Computed values

Compound; Symmetry; Method; Volume [Å³ per atom]; experiment
Na2SnAs2; Cmc21; r2SCAN+rVV10; 25; -
monoclinic AlHTe2; Pm; r2SCAN+D4; 28; -
tetragonal CoYBN; P4/nmm; DFT-r2SCAN; 11; -
monoclinic Ca3CN; C2/m; r2SCAN+rVV10; 23; -
orthorhombic PbTlBr2Cl; Cmcm; r2SCAN+rVV10; 33; -
CsPO2Se; P-1; r2SCAN+rVV10; 24; -
tetragonal CsBr2F; P4/nmm; r2SCAN+rVV10; 32; -
triclinic WNaB3O8; P1; DFT-r2SCAN; 13; -
CdZnGe2P4; I-4; DFT-HSE06; 21; -
BaPtH6; R-3m; DFT-r2SCAN; 12; -
orthorhombic BiSr2NaS4; Cmmm; DFT-r2SCAN; 26; -
orthorhombic ZnPt2Li2Ge2; Pmm2; DFT-r2SCAN; 15; -
tetragonal In2CdZr; P4/mmm; DFT-PBEsol; 21; -
orthorhombic CsGeBr2Cl; Cmcm; r2SCAN+rVV10; 32; -
orthorhombic Mg(N3)2 (magnesium azide); Pnnm; DFT-r2SCAN; 14; -
monoclinic NbOCl3·H2O; P2_1/c; DFT-r2SCAN; 20; -
LiSrBrCl2; P63/mmc; DFT-r2SCAN; 28; -
tetragonal PbCdNa; P4/nmm; DFT-PBE; 29; -
NaBiTi2O6; P1; DFT-r2SCAN; 12; -
Ag2PdO2; Immm; DFT-r2SCAN; 14; volume 13.56 Å³/atom (diffraction)
orthorhombic GaY; Cmcm; r2SCAN+rVV10; 24; volume 23.79 Å³/atom (diffraction)
tetragonal GaMgY; P4/nmm; DFT (LDA); 22; GaMgY (P-62m): volume 22.47 Å³/atom (293 K, diffraction)
(NO2)ClF4; C2/m; r2SCAN+D4; 14; -
Pd8Pt11Zn5; P4/mmm; DFT-r2SCAN; 15; -
tetragonal IrThC; P4_2/mmc; DFT-r2SCAN; 18; -
rhombohedral Ba2Tl2Si2O7; R-3m; DFT-r2SCAN; 21; -
alpha-quartz silica; -; DFT-r2SCAN; 13; volume 12.56 Å³/atom (diffraction)
SrTlSb; Pnma; r2SCAN+rVV10; 34; -
tetragonal MgBaSi; P4/nmm; DFT-r2SCAN; 28; volume 27.88 Å³/atom (diffraction)
orthorhombic MoTi; Imma; DFT-PBE; 16; -
trigonal Ti3Y2O9; P-3c1; DFT-r2SCAN; 12; -
Al4Te3SBr4; P1; r2SCAN+rVV10; 32; -